{"compound": "GaAl2N3", "space_group": "Cmc21", "method": "G0W0 with spin-orbit coupling", "calculated E_g [eV]": 5.4, "experimental value": "GaAl2N3 (alloy, P63mc): band gap 4.87 eV (film, optical transmittance and reflectance)"}
{"compound": "MgHgSe₂", "space_group": "No. 31", "method": "r2SCAN", "lattice thermal conductivity along the a axis at room temperature from the Boltzmann transport equation with r2SCAN [W m-1 K-1]": 1.17, "BTE-calculated b-direction phonon thermal conductivity κ_ph at room temperature in r2SCAN [W m-1 K-1]": 0.53, "lattice contribution to the c-axis thermal conductivity at room temperature from Boltzmann transport theory at the r2SCAN level [W m-1 K-1]": 0.93, "cutoff MFP giving half of the total lattice thermal conductivity at room temperature by the BTE with the r2SCAN meta-GGA [nm]": 8.8, "average lattice thermal conductivity κ_L at room temperature without isotope scattering (Boltzmann transport equation, r2SCAN) [W m-1 K-1]": 0.89, "relative weight of four-phonon processes in the scattering of heat-conducting phonons at room temperature (r2SCAN Boltzmann transport) [%]": 34.3}
{"compound": "Na₂PdP", "space_group": "No. 63", "method": "PBEsol", "bulk modulus B [GPa]": 39}
{"compound": "CsPrCdTe₃", "space_group": "No. 63", "method": "r2SCAN", "lattice thermal conductivity along the most conductive direction at room temperature (BTE, r2SCAN) [W m-1 K-1]": 1.04}
{"compound": "TlMn₂Cl₆", "space_group": "No. 162", "system": "(112̄2) surface", "method": "r2SCAN+U+rVV10", "remark": "perhaps lowered by a distortion", "specific surface energy [J m⁻²]": 0.3}
{"compound": "Ho₂Ni₂Al", "space_group": "No. 71", "method": "r2SCAN", "ΔE_f [eV/atom]": -0.6}
{"compound": "ZnBeSi₂N₄", "space_group": "No. 7", "method": "r2SCAN", "crystallographic density D_x [g/cm^3]": 4.17, "ΔE vs. competing phases [meV/atom]": 31, "cohesive energy (E_coh) [eV/atom]": 5.37}
{"compound": "CaCu5-type LaNi₅", "system": "(112̄0) surface", "method": "r2SCAN", "specific surface energy [J m⁻²]": 1.9}
{"compound": "omega-RhCu₂Al₇", "system": "(101) surface", "method": "r2SCAN", "vacuum work function [eV]": 4.1}
{"compound": "Pr₂CuFeO₆", "space_group": "No. 14", "method": "r2SCAN+U", "cell volume per atom [A^3/atom]": 12}
{"compound": "ScCuSi", "space_group": "No. 62", "system": "spin-orbit: if heavy", "method": "r2SCAN", "ω_log (r2SCAN, with any SOC correction) [meV]": 22.2, "λ × mean-squared phonon energy from r2SCAN (SOC correction included, if any) [meV²]": 147}
{"compound": "Pr₂TeS", "space_group": "No. 160", "method": "r2SCAN+rVV10", "remark": "4f moments left out", "net magnetic moment μ [μB per atom]": 0.0}
{"compound": "CuMg2InS4", "space_group": "I-42m", "method": "r2SCAN", "cell volume per atom [A^3/atom]": 22}
{"compound": "chalcopyrite BeSiAs2", "space_group": "I-42d", "system": "temperature: 300, grain: 20, mass of: Be, mass: 112.4", "method": "Boltzmann equation in r2SCAN+rVV10, with Be's mass set to 112.4", "orientationally averaged lattice thermal conductivity κ_lat with boundary scattering in 20 nm grains and the mass of one element changed (r²SCAN-BTE, T = 300 K) [W m-1 K-1]": 3.98}
{"compound": "MnFe₃Al₄", "space_group": "No. 123", "method": "r2SCAN, with independent particles", "optical constant k of the film at 193 nm": 2.53, "refractive index n of the film at 193 nm": 1.62}
{"compound": "Lu₆WO₁₂", "space_group": "No. 148", "method": "r2SCAN", "ΔE_f [eV/atom]": -3.6}